Simulation summary

MACE-MPA-0 (machine-learned potential) run on Pt₆GeSi₂ (P6̄2m, hexagonal) finished: volume = 15.1 Å³ per atom
PET-OMat-S (machine-learned potential) run on CdMg₄O₅ (I4̄m2, tetragonal), -0.8% (001) biaxial strain finished: volume = 13.1 Å³ per atom
PBEsol run on Hf₃Ta (Pmm2, orthorhombic) finished: volume = 20.5 Å³ per atom
vdW-DF-C09 run on Ba2Fe2OS2F2 (I4/mmm) finished: volume = 17.4 Å³ per atom [experiment: volume = 18.03 Å³/atom (diffraction)]
MACE-MPA-0 (machine-learned potential) run on TiSn₃S₄Te₄ (C2/m, monoclinic) finished: volume = 28.5 Å³ per atom
vdW-DF-C09 run on HgZnSSe (P3m1, trigonal), +1% (112̄0) biaxial strain finished: volume = 24.4 Å³ per atom
PET-OMat-S (machine-learned potential) run on NaNbSe2 (P63/mmc) finished: volume = 20.9 Å³ per atom [experiment: volume = 20.10 Å³/atom (diffraction)]
CHGNet 0.3.0 (machine-learned potential) run on Fe₇Ni (Im3̄m, cubic), +0.8% (111) biaxial strain finished: volume = 11.7 Å³ per atom